Calculated properties

Task: estimate the OFR2 result for Ag1 Au1 Y1 in #107.
Answer: density of electronic states g(E) within roughly 0.2 eV on either side of the Fermi level 0.367 states/eV per atom and Fermi-surface average of vF 6.230 10⁵ m/s

Q: What does HISS give for blue gold (AuIn2) (strained +1.8% in shear between [001] and [110]) (remark: doubtful: the k-mesh, or the interpolation on it, may be too coarse)?
A: The density of electronic states g(E) within roughly 0.2 eV on either side of the Fermi level is 0.288 states/eV per atom and the Fermi-surface average of vF is 14.11 10⁵ m/s.

Task: estimate the vdW-DF-cx result for CoZn in Pmmn.
Answer: calculated band gap 0.00 eV

Task: estimate the MACE-MPA-0 (machine-learned potential) result for Fe1 O6 Sb2 in #149.
Answer: average volume per atom 11.9 Å³ per atom

Task: estimate the r²SCAN result for Co1 P4 Rh3 Sb4 in #1.
Answer: formation enthalpy -0.54 eV per atom

Q: What does DSH give for C5H8N4O4 in #9?
A: The calculated band gap is 7.47 eV.

Q: What does rev-vdW-DF2 give for Ga4 S3 Se1 in #12 (C2/m atomic arrangement with 50% mixed pairs)?
A: The electron band mass is 0.17 m_e.

Q: What does GGA-PBEsol give for CuPt-ordered InGaP2 (R3m atomic arrangement with 50% mixed pairs)?
A: The total energy minus that of the R3m configuration in which 25% of pairs are unlike is 0.592 meV/atom.

Q: What does HSE give for C3 Ga1 Ge2 N1 Si1 in #6?
A: The electron band mass is 0.35 m_e.

Q: What does r²SCAN give for Ge1 N2 Ti4 in #63 (under uniaxial strain of -1.5% in the [100] direction)?
A: The largest Ti–ligand distance in the first coordination shell is 2.189 Å and the ⟨ε⊥⟩ is 0.476 %.

Q: What does GGA-PBEsol give for Au2 Ni2 Sn3 in #38 (remark: without LO-TO splitting)?
A: The highest Γ-point phonon frequency is 210 cm⁻¹.

Task: estimate the PET-MAD-S 1.6+D3(BJ) (machine-learned potential) result for BaSrP2F10 in Imm2.
Answer: average volume per atom 15.8 Å³ per atom

Q: What does HSE give for Mo1 Nb1 S2 Se2 in #160 (at p = 3 GPa)?
A: The calculated band gap is 0.00 eV.

Task: estimate the r²SCAN result for Ca1 Ga1 Ge1 La1 in #38 (using the CaLaGaSi cell parameters).
Answer: average nearest-neighbour interatomic distance 2.879 Å and mean Ge-site bond distance (CN = 2) 2.609 Å

Task: estimate the BEEF-vdW result for Cu3 Sn4 in #164 (remark: doubtful: it includes the strain energy of another functional's geometry).
Answer: formation enthalpy 0.09 eV per atom

Measurements on unstrained MgCu2SiS4 (Pmn21) find a band gap of 3.2 eV (powder, UV/Vis/NIR diffuse reflectance).
Task: estimate the r²SCAN0 result for wurtz-stannite MgCu2SiS4 ((001)-plane biaxial strain: +1%).
Answer: calculated direct band gap 4.018 eV

Task: estimate the r²SCAN result for Au2 Cu1 Sn4 in #12 ((010)-plane biaxial strain: +3%).
Answer: strain along the (010) plane normal -3.632 %

Q: What does r²SCAN give for Pd2 Si2 Ti1 Zr1 in #160 ((11-20)-plane biaxial strain: +0.8%)?
A: The photon energy at which the absorption coefficient reaches 10 μm⁻¹ is 1.637 eV, the optical reflectivity at a wavelength of 589 nm is 56.22 %, the 589 nm refractive index is 5.663, the k (589 nm) is 2.710, the 193 nm refractive index is 1.737 and the k (193 nm) is 2.649.

Q: What does PET-MAD-S 1.6 (machine-learned potential) give for Mg2 S1 Se5 Zn4 in #8?
A: The Voigt–Reuss–Hill shear modulus is 25.81 GPa, the Young's modulus (Voigt–Reuss–Hill average) is 67.42 GPa, the polycrystalline Poisson's ratio ν (Hill average) is 0.306, the longitudinal wave velocity of the polycrystalline aggregate is 4.595 km/s, the transverse elastic wave velocity in the polycrystal is 2.428 km/s and the θD from elastic constants is 282.9 K.

Q: What does mTASK give for a nanosheet of Mo1 S3 Se1 W1 (ΔL/L0 = +2% along the in-plane direction orthogonal to a shortest lattice vector, other dimensions clamped) (remark: doubtful)?
A: The EA is 4.13 eV.

Task: estimate the PBEsol+SOC result for Fe2 Pt1 in #164.
Answer: total magnetic moment per atom 2.00 μB per atom

Q: What does MACE-MPA-0 (machine-learned potential) give for Al2 Co1 Fe4 in #166?
A: The Voigt–Reuss–Hill shear modulus is 85.13 GPa, the Young's modulus (Voigt–Reuss–Hill average) is 215.0 GPa, the elastic constant C11 is 293.9 GPa, the elastic constant C12 is 105.3 GPa, the elastic constant C13 is 66.03 GPa and the elastic constant C33 is 299.1 GPa.

Q: What does r²SCAN give for Be1 P1 Sb1 Sn1 in #9?
A: The electron band mass is 0.30 m_e.

Task: estimate the r²SCAN result for H6 Sr2 Zn1 in #164.
Answer: mh* (harmonic average over directions) 0.407 m_e

Task: estimate the GGA-PBEsol result for Tl2Ga2S3Te in Pm (remark: without LO-TO splitting).
Answer: highest Γ-point phonon frequency 324 cm⁻¹

Task: estimate the r²SCAN result for BaVO3 in Pm-3m.
Answer: formation enthalpy -3.00 eV per atom

Task: estimate the r²SCAN result for La4PTe3 in I4/mmm.
Answer: ρ_calc 6.145 g/cc, average nearest-neighbour interatomic distance 3.096 Å, lattice constant a 6.397 Å, c lattice constant 12.80 Å and minimum distance from La to any other atom 2.924 Å

Task: estimate the r²SCAN+D3(BJ)-ATM result for C16H14IN3S2 in #1 (at p = 3 GPa).
Answer: calculated direct band gap 2.825 eV

Q: What does GGA-PBEsol give for Hf2Ir2Co2GaAl in P-4m2 (-0.8% biaxial strain in the (001) plane) (remark: doubtful)?
A: The total magnetic moment per atom is 0.24 μB per atom.

Q: What does AM05 give for spinel Ni2GeO4 (at p = 2.5 GPa)?
A: The total magnetic moment per atom is 0.57 μB per atom.

Q: What does r²SCAN give for Cd2 S1 Te1 in #160 (R3m atomic arrangement with 25% mixed pairs)?
A: The average volume per atom is 30.1 Å³ per atom.

Task: estimate the HSE result for Ir1 Li1 Sn1 Ti1 in #216.
Answer: calculated band gap 1.78 eV